InNiSb2 in P-4m2 by PBE => volume 29.3 Å³ per atom
In3Sn in Cmmm, +0.75% biaxial strain in the (010) plane by PBE => volume 27.9 Å³ per atom
ScNbO4 in P-4m2, at 8 GPa by PBEsol => theoretical smallest direct gap 2.159 eV [experiment: ScNbO4 (monoclinic wolframite-type, P2/c) at ambient pressure: band gap = 4.8 eV (powder, UV-vis diffuse reflectance)]
MgZn2O3 in P3m1, +1.5% biaxial strain in the (0001) plane by HSE06@PBE => theoretical smallest direct gap 2.998 eV [experiment: MgZn2O3 (alloy, P63mc): band gap = 3.99 eV (film, optical transmission)]
tetragonal perovskite rubidium tantalate in P4mm by GW (G0W0 from PBE) => theoretical smallest direct gap 4.151 eV
rubidium hydroxide in P21/m, biaxial ε∥ = +1.6%, (001) plane by PBEsol => theoretical smallest direct gap 2.932 eV
Cu2ZnHfS4 in I-4, under uniaxial strain of -1% in the [110] direction by PBEsol (remark: doubtful) => hole mass (harmonic mean over directions) 0.768 m_e
Li6CdO4 in P42/nmc by LDA (VWN) => mean electron effective mass 0.54 electron masses